Computed values

HSE06@PBE gives ZnMgO₂ (P3m1) (at a pressure of 8 GPa) a calculated band gap E_g of 3.79 eV. In the lab, ZnMgO2 (alloy, P63mc) shows a band gap of 4.5 eV (film).
LDA gives MgSnN₂ (magnesium tin nitride) (R3m) (remark: doubtful) a formation enthalpy of -0.47 eV per atom.